DFT results

| Compound | Symmetry | System | Functional | Remark | Result | expt. |
|---|---|---|---|---|---|---|
| L12 Pt3Ag | Pm-3m | -0.8% uniaxial strain along [001] | rVV10 | - | average electron speed at the Fermi level 3.958 10⁵ m/s; energy difference ΔE with respect to the unstrained lattice 0.328 meV per atom; axial stress under uniaxial loading (tensile positive) -0.752 GPa | - |
| MgOF | C2/m, #12 | - | HSE06+BSE | - | EB of the lowest-lying direct exciton 3.197 eV; EX (lowest bright state) 5.124 eV; n(589 nm) with excitonic effects 1.619 | - |
| InSnO2 | R-3m | - | r²SCAN | - | volume 15.8 Å^3/atom | - |
| SnIrMnTi | F-43m, #216 | - | HSE | without LO-TO splitting | highest phonon wavenumber at q = 0 (without LO–TO splitting) 259 cm⁻¹ | - |
| ZnMg4O5 | R3m, #160 | - | HSE | - | calculated smallest direct gap 3.850 eV | - |
| MnRuAuAl | F-43m | - | HSE | - | magnetic moment per atom 1.26 μB per atom | - |
| TiZrWN3 | P-6 | - | MACE-MPA-0 (machine-learned potential) | - | heat of formation -1.04 eV atom⁻¹ | - |
| D022 Al3Ta | - | +2% biaxial strain in the (001) plane | r²SCAN | - | volume 16.1 Å^3/atom | unstrained Al3Ta (I4/mmm): volume = 15.75 Å³/atom (293 K, diffraction) |
| Cd2Ir3Zr2 | R-3m, #166 | - | vdW-DF-C09 | - | density of states within about 0.2 eV of the Fermi energy 0.501 states/eV per atom | - |
| NbInF6 | Fm-3m, #225 | - | HSE | - | calculated bandgap 4.23 eV | - |
| Cu4Sn | I4/m | +1.6% biaxial strain in the (001) plane, other dimensions held | GGA-PBEsol | - | softest optical mode frequency at q = 0 (negative if unstable) 94.53 cm⁻¹ | - |
| Bi2PS | R-3m | - | GGA-PBEsol | - | density of states within about 0.2 eV of the Fermi energy 0.423 states/eV per atom; average electron speed at the Fermi level 9.040 10⁵ m/s | - |
| AsP | P-3m1 | - | r2SCAN+D3(BJ) | - | a-axis length 3.436 Å; lattice constant c 8.961 Å; mass density 3.839 g/cm^3; mean NN distance 2.369 Å; mean interatomic distance between arsenic and its 3 nearest neighbouring atoms 2.369 Å | - |
| CdCu2SiSSe3 | Cm, #8 | -0.8% uniaxial strain along [100] | PET-MAD-S 1.6+D3(BJ) (machine-learned potential) | - | volume 21.1 Å^3/atom | - |
| Ge8SiC | Imm2, #44 | -1.2% biaxial strain in the (001) plane | PET-OMAD-S (machine-learned potential) | - | energy difference ΔE with respect to the unstrained lattice 2.491 meV per atom; mean in-plane normal stress in the tension-positive convention -1.677 GPa | - |
| PbMg2SiSb4 | I-4, #82 | -0.8% biaxial strain in the (001) plane | PET-MAD-S 1.6+D3(BJ) (machine-learned potential) | - | softest optical mode frequency at q = 0 (negative if unstable) 41.34 cm⁻¹ | - |
| Zn7Mo | Fm-3m, #225 | - | r²SCAN | - | volume 14.3 Å^3/atom | - |
| Na2PbCdCl6 | R3 | - | SOGGA | - | calculated bandgap 3.35 eV | - |
| Ti2GeC MAX phase | P63/mmc | - | PET-OMat-S (machine-learned potential) | without LO-TO splitting | highest phonon wavenumber at q = 0 (without LO–TO splitting) 630 cm⁻¹ | - |
| V4MoZr | F-43m, #216 | - | GGA-PBEsol | - | direction-averaged Drude plasma frequency 2.993 eV; direction-averaged ρλ 10.78 10⁻¹⁶ Ω m²; isotropic Poisson ratio (VRH) 0.432; polycrystalline P-wave velocity 5.561 km s⁻¹; transverse sound velocity vt of the polycrystalline aggregate 1.929 km s⁻¹; ΘD (elastic) 265.5 K | - |
| AgCuNb | P63/mmc, #194 | - | r²SCAN | - | volume 15.3 Å^3/atom | - |
| IrCaP | P-6m2, #187 | - | GGA-PBEsol | - | bulk resistivity × MFP, basal plane 7.650 10⁻¹⁶ Ω m² | - |
| In2LuAlS6 | R3 | - | optB88-vdW | - | heat of formation -1.25 eV atom⁻¹ | - |
| In4GaP3Sb2 | Imm2 | - | evGW@r2SCAN | - | calculated smallest direct gap 0.600 eV | - |